DFT results

## hexagonal SrPdAg4 (P-6m2)
optB86b-vdW results
formation energy per atom: -0.27 eV atom⁻¹

## rhombohedral CsAsS2 (R-3m)
HSE06 results
mass per unit volume: 4.410 g/cm^3
average distance from each atom to its closest neighbor: 2.817 Å
length of lattice vector a: 3.863 Å
lattice constant c: 23.77 Å
⟨d⟩ from the As site to its 6 NNs: 2.615 Å

## orthorhombic MgSiP2 (Pna2_1)
HSE06 results
mass per unit volume: 2.269 g/cm^3
average distance from each atom to its closest neighbor: 2.312 Å
length of lattice vector a: 6.571 Å
lattice parameter b: 8.036 Å
lattice constant c: 6.339 Å
⟨d⟩ from the Mg site to its 4 NNs: 2.543 Å
experimental value: MgSiP2 (chalcopyrite, I-42d): density = 2.296 g/cm³ (X-ray)

## D019 Ni3In, under biaxial strain of +1.5% in the (11-20) plane
PET-OMat-S (machine-learned potential) results
remark: without LO-TO splitting
highest phonon wavenumber at q = 0 (without LO–TO splitting): 253 cm-1

## trigonal SrLaIr2P2 (P-3m1)
PET-MAD-S 1.6 (machine-learned potential) results
Hill shear modulus: 31.05 GPa
aggregate Young's modulus Y (VRH): 84.34 GPa
C11: 167.5 GPa
C12: 107.6 GPa
C13: 60.74 GPa
C33: 125.4 GPa

## Ti4V2CN (P-3m1)
PBEsol results
formation energy per atom: -0.62 eV atom⁻¹

## thortveitite-type Y2Si2O7
rev-vdW-DF2 results
atomic volume: 13.1 A^3/atom
experimental value: volume = 12.91 Å³/atom (100 K, diffraction)

## hexagonal Ta3ZrC4 (P-6m2)
HSE12+SOC results
calculated electronic band gap: 0.00 eV

## HgPb2I4 (C2/m)
r2SCAN results
formation energy per atom: -0.75 eV atom⁻¹

## Sr2RuGa (R3m), at 3 GPa
HSEsol results
calculated electronic band gap: 0.00 eV

## monoclinic Cs2Ac2SeS3 (Pm), uniaxial [100] strain of -0.8%
r²SCAN+D4 results
average high-frequency dielectric constant: 4.206
zero-frequency electronic refractive index (directional average): 2.051

## Li2BiAsO6 (C2)
PBEsol results
average high-frequency dielectric constant: 4.240
zero-frequency electronic refractive index (directional average): 2.059

## rhombohedral B2AsSb (R3m)
DD-r²SCANH results
calculated electronic band gap: 1.26 eV

## orthorhombic CaNiPt2Al2 (Cmmm)
MACE-MPA-0 (machine-learned potential) results
atomic volume: 17.0 A^3/atom

## cubic CsK2Bi (Fm-3m)
HSE06 results
calculated electronic band gap: 0.93 eV

## cubic RbSbF6 (Fm-3m), fixed CsSbF6 cell
DD-PBE0 results
calculated electronic band gap: 13.60 eV

## orthorhombic MgTaPt2 (Pmm2)
PBEsol results
density of states N(E) averaged over approximately EF ± 0.2 eV: 0.528 states/eV per atom
average vF: 5.276 10⁵ m/s
Hill shear modulus: 70.53 GPa
aggregate Young's modulus Y (VRH): 189.2 GPa
Drude plasma energy ħω_p averaged over directions: 5.390 eV
direction-averaged ρλ: 10.05 10⁻¹⁶ Ω m²

## cubic GaP (Pa-3)
HSE06 results
remark: doubtful: it includes the strain energy of another functional's geometry
formation energy per atom: -0.33 eV atom⁻¹
experimental value: GaP (F-43m): formation enthalpy = -103.8 kJ/mol (from red phosphorus)

## rhombohedral H6O2ICl (R3m)
SevenNet-l3i5+D3(BJ) (machine-learned potential) results
bulk elastic modulus: 13 GPa

## tetragonal TaOsRh2 (P4/mmm)
LDA results
remark: doubtful: it includes the strain energy of another functional's geometry
formation energy per atom: -0.42 eV atom⁻¹

## tetragonal ordered Ga0.5Al0.5N (P4/mmm)
mBJ results
calculated direct gap Eg,dir: 3.785 eV

## hexagonal ZrAgAl (P-6m2)
LAK results
formation energy per atom: -0.23 eV atom⁻¹

## rhombohedral Rb3WO3F3 (R3)
optB88-vdW results
remark: without LO-TO splitting
highest phonon wavenumber at q = 0 (without LO–TO splitting): 890 cm-1

## ZrAl2 (P6/mmm)
PET-OMAD-S (machine-learned potential) results
atomic volume: 17.7 A^3/atom

## hexagonal KIO3 (P6_3)
r2SCAN results
wavenumber of the lowest-lying optical phonon at the Brillouin zone centre (negative if imaginary): 37.07 cm-1

## orthorhombic Sc2B3N5 (Imm2)
r²SCAN+SOC results
atomic volume: 8.2 A^3/atom

## MgAg2SnSe4 (P-42m), -1.5% uniaxial strain along [001]
r2SCAN results
atomic volume: 27.3 A^3/atom

## γ-InSe (R3m)
r²SCAN+D3(BJ) results
atomic volume: 29.6 A^3/atom

## AgSnF6 (P-1), +1.5% biaxial strain in the (001) plane
LAK results
density of states N(E) averaged over approximately EF ± 0.2 eV: 0.610 states/eV per atom

## spinel Si3N4, under biaxial strain of +1% in the (111) plane
PBEsol results
strain-induced change in total energy: 4.129 meV per atom
⟨σ∥⟩ (tension positive): 7.823 GPa

## tetragonal In2BPSb2 (I-4m2)
PET-OMAD-S (machine-learned potential) results
C44: 37.02 GPa
ν (Hill average): 0.311
empirical Vickers hardness estimate: 4.067 GPa
vL (polycrystal): 4.182 km/s
shear sound speed (polycrystalline): 2.191 km/s
Debye temperature (elastic): 248.2 K

## trigonal Y2ZrAg3 (P-3m1)
PET-OMat-S (machine-learned potential) results
wavenumber of the lowest-lying optical phonon at the Brillouin zone centre (negative if imaginary): 51.74 cm-1